Computed values

Within r²SCAN+U+rVV10, MnTiBr5 [P-1] is found to have a magnetic moment of 0.00 μB/atom.
α-Sr2VO4 [I4/mmm] (kelvin: 600) was studied in PBEsol+DMFT on the frontier bands at 600 K, paramagnetic, where its paramagnetic gap from DMFT on the frontier bands equals 0.5 eV, its screened local moment along a single axis in paramagnetic frontier-band DMFT equals 1 Bohr magnetons and its instantaneous local moment √⟨m_z²⟩ from DMFT for the frontier bands equals 1 Bohr magnetons. As measured, Sr2VO4 (I4/mmm) has a band gap of 0.2 eV (film, optical conductivity).
Within r²SCAN+rVV10, manganese chromate [I4₁md] is found to have a max. atomic moment of 2.52 Bohr magnetons, a magnetic polarization J of 1.05 T, a magnitude of the spin polarisation P at the Fermi energy of 100 % and a min(E_non-FM) − EFM of 11 meV per magnetic atom. Experiment gives Mn0.5Cr0.5O2 (alloy, orthorhombically distorted rutile, CaCl2 type, Pnnm) a saturation moment per atom of 0.107 μB.
Within PBE, skutterudite LaOs₄P₁₂ is found to have a magnetic moment of 0.00 μB/atom.
lutetium zinc nitride (LuZn₃N₃) [P6₃/mmc] was studied in HSE06, where its calculated Eg^dir equals 1.66 eV, its volumetric mass density equals 8.11 g/cm³ and its energy relative to competing phases equals 13 meV per atom.
Within r2SCAN, Zr3Ti2Bi3 [P63/mcm] is found to have a volumetric mass density of 9.32 g/cm³, an energy relative to competing phases of 62 meV per atom, an E_coh per atom of 4.47 eV/atom and a D(EF) of 0.73 per eV per atom.
barium gold selenide (BaAu₂Se₂) [Fmmm] was studied in r2SCAN, where its V/N equals 26.8 Å³/atom.
sodium iron oxide (Na₂Fe₃O₆) [C2/m] was studied in r²SCAN+U, where its max. atomic moment equals 3.95 Bohr magnetons, its magnetic polarization J equals 0.37 T and its min(E_non-FM) − EFM equals -6 meV per magnetic atom.
Th3NbSn4Ge [Cmcm] was studied in r2SCAN, where its enthalpy of formation equals -0.58 eV/atom.
Within HSEsol, Rb2NaSbBr6 [Fm-3m] is found to have a V/N of 35.0 Å³/atom.
Within r2SCAN, TlSr2TaO6 [P21/c] is found to have a volumetric mass density of 7.79 g/cm³, an energy relative to competing phases of -7 meV per atom and an E_coh per atom of 5.74 eV/atom.
Within spin-polarised G0W0 from HSE06 (with PBE+U's spin-orbit coupling added), manganese vanadium oxide (MnV₂O₄) [I4₁/a] (start: HSE06) is found to have a SOC-corrected G₀W₀ bandgap (HSE06 starting point) of 3.09 eV, an exchange splitting of the conduction band minimum from G0W0 on top of HSE06 including spin-orbit coupling of 0.14 eV and a separation between the CBM and the lowest empty d state in spin-orbit-corrected one-shot GW starting from HSE06 of 0.00 eV.
rubidium yttrium selenide (RbYSe₂) [R3̄m] was studied in HSEsol, where its calculated Eg^dir equals 3.53 eV, its volumetric mass density equals 4.65 g/cm³ and its energy relative to competing phases equals -160 meV per atom.
zinc tin sulfide (Zn₂SnS₄) [Imma] was studied in r²SCAN+rVV10, where its V/N equals 19.8 Å³/atom.
Fe₂OCl₄ [Cmc2₁] was studied in r²SCAN+U+rVV10, where its magnetic moment equals 0.00 μB/atom.
Within r2SCAN, barium strontium titanium oxide (BaSrTiO₄) [Cmcm] is found to have a V/N of 17.4 Å³/atom.
Within PBE, cobalt scandium telluride (CoScTe) [F4̄3m] is found to have a magnetic moment of 0.00 μB/atom.
sodium copper iron sulfide (NaCuFe₂S₄) [P1̄] was studied in r2SCAN, where its V/N equals 19.8 Å³/atom.
beta′-lithium nickel phosphate (element: Li) was studied in r2SCAN, where its mean binding energy of the Li equals 4.62 eV per atom, its mean voltage for removing all the Li equals 4.62 V, its swelling with the Li, against the emptied crystal equals 12.0 %, its energy above rivals with all the Li removed equals 57 meV per atom and its mean voltage of taking out all its Li equals 4.62 V.
Within optB86b-vdW, the Pa-Al compound Pa₂Al [R3̄m] is found to have a V/N of 22.6 Å³/atom.
Within the RPA on the volume (on PBEsol's orbitals), zinc-blende magnesium selenide [F4̄3m] is found to have a RPA atomic volume of 26.09 Å³/atom.
Within r2SCAN, manganese vanadium molybdenum oxide (MnVMoO₆) [P1] is found to have a max. atomic moment of 3.92 Bohr magnetons, a magnetic polarization J of 0.00 T and a min(E_non-FM) − EFM of -28.5 meV per magnetic atom.
Within PBE, Bi₅Br₉F₆ [P31m] is found to have a V/N of 29.0 Å³/atom.
Within r²SCAN+rVV10, barium palladium scandium selenide (BaPdSc₂Se₆) [C2/m] is found to have a magnetic moment of 0.00 μB/atom.